Computed values

orthorhombic Sn$_{4}$Cu (space group Ccce, No. 68) (biaxially strained by -1% in the (001) plane) was studied in PBE, where its cell volume per atom equals 24.2 Å^3/atom. Within PBE+D3, ordered CeCl1.5Br1.5 (space group #6) is found to have a net spin moment of 0.25 μ_B/atom. Within PW91, cubic ZrSi (space group Fm$\bar{3}$m, No. 225) (keeping the ZrAs lattice) is found to have a B$_{0}$ of 98 GPa. Within r2SCAN+D3(BJ)-ATM, rhombohedral ordered ScIn$_{0.5}$Al$_{0.5}$O$_{3}$ (space group R3, No. 146) (remark: doubtful: it includes the strain energy of another functional's geometry) is found to have a heat of formation of -3.18 eV atom⁻¹. Within revPBE+D3(BJ), hexagonal Ga$_{2}$La (space group P6/mmm, No. 191) is found to have a cell volume per atom of 23.1 Å^3/atom. Experimentally, it has a volume of 23.71 Å³/atom (diffraction). Within PBEsol, Fe2CoPt (space group P4mm) is found to have a computed electronic band gap of 0.00 eV. Within PET-MAD-S 1.6 (machine-learned potential), tetragonal Ta$_{4}$CN$_{2}$ (space group I4/mmm, No. 139) is found to have a G$_{H}$ of 107.9 GPa, a VRH-averaged elastic modulus E of 282.2 GPa, a C11 of 484.0 GPa, a C12 of 123.0 GPa, a C13 of 130.9 GPa and a C33 of 467.8 GPa. Within PBEsol, rutile CuF$_{2}$ (space group P4$_{2}$/mnm, No. 136) is found to have a cell volume per atom of 11.2 Å^3/atom. Experiment gives CuF2 (P21/c) a volume of 11.45 Å³/atom (diffraction). Within PBEsol, CdSSe4 (space group Pmn21) is found to have a CBM effective mass of 0.41 m_e. YPbPSe (space group P4/mmm) was studied in PBEsol, where its electronic DOS in a window of about ±0.2 eV centered on the Fermi energy equals 0.043 states/eV per atom. tetragonal AlNaSi (space group P4/nmm, No. 129) (biaxially strained by +2.25% in the (001) plane) was studied in PET-OMat-S (machine-learned potential), where its lowest ω$_{opt}$(Γ) (< 0 if imaginary) equals 110.7 cm^-1. Within PET-OMat-S (machine-learned potential), monoclinic Cu$_{4}$Ni$_{3}$ (space group C2/m, No. 12) (uniaxial strain ∥ [010]: +1.5%, transverse dimensions constant) is found to have a total energy per atom referenced to zero strain of 2.093 meV per atom and an axial stress under uniaxial loading (tensile positive) of 3.846 GPa. orthorhombic ordered Ge$_{0.125}$Si$_{0.875}$ (space group Pmm2, No. 25) (under 1 GPa pressure) was studied in PBEsol, where its cell volume per atom equals 20.1 Å^3/atom. TaW (space group Cmmm) (-4.5% uniaxial strain along [010]) was studied in MACE-MPA-0 (machine-learned potential), where its total energy per atom referenced to zero strain equals 27.58 meV per atom and its axial stress under uniaxial loading (tensile positive) equals -11.47 GPa. Within RPBE, monoclinic Al$_{2}$Ga (space group C2/c, No. 15) (under 16 GPa pressure) is found to have an electronic DOS in a window of about ±0.2 eV centered on the Fermi energy of 0.347 states/eV per atom. MgSnCSe (space group R3m) (-1.6% uniaxial strain along [11-20]) was studied in PBEsol (remark: without LO-TO splitting), where its ω$_{max}$(Γ) equals 636 cm^-1.